Simulation summary

crystal & space group & case & measured & method & calculated VBM–CBM gap [eV] \\
\hline
KBBF (KBe2(BO3)F2) & R32 & - & optical gap 8.43 eV (UV absorption edge) & HSE06 & 7.86 \\
monoclinic NbThAlO6 & Cm, no. 8 & - & - & HSE06 & 4.71 \\
tetragonal TiBaO3 & P41, no. 76 & - & TiBaO3 (tetragonal, P4mm): band gap 3.3 eV & PBE & 2.44 \\
LaSe2 & P21/c & - & LaSe2 (P21/c): band gap 1.06 eV (film, optical transmission) & G0W0 with spin-orbit coupling & 0.83 \\
monoclinic PdTeCl & C2/m, no. 12 & - & - & HSE06 & 1.48 \\
Rb3Au2Cl & Cmcm & - & - & HSE06 & 1.65 \\
hexagonal AlNaO2 & P63/mmc, no. 194 & - & - & r²SCAN & 5.65 \\
Cr2O(PO4) & C2/c & - & - & r2SCAN+U & 1.13 \\
orthorhombic ZrSrTeSe2 & Pnma, no. 62 & - & - & HSE06 & 0.45 \\
orthorhombic LuBO3 & Pnma, no. 62 & - & - & HSE06 & 6.70 \\
Li2IrCuZn2 & P3m1 & - & - & r²SCAN & 0.00 \\
monoclinic KYS2O8 & C2/m, no. 12 & - & - & HSE06 & 7.33 \\
tetragonal Tc2FeCaO6 & P42/nmc, no. 137 & - & - & r2SCAN+U & 1.20 \\
trigonal Co4Na3S8 & P-3m1, no. 164 & nonmagnetic calculation & - & r²SCAN & 0.00 \\
LiNbO3-type SnMgO3 & - & - & SnMgO3 (phase not stated): optical gap 3.38 eV (film, direct allowed, spray-deposited from 1:1 Mg:Sn solution, annealed at 500 C, Tauc plot) & r2SCANh & 4.14 \\
CaSnBr4 & C2/m & - & - & r2SCAN+rVV10 & 2.77 \\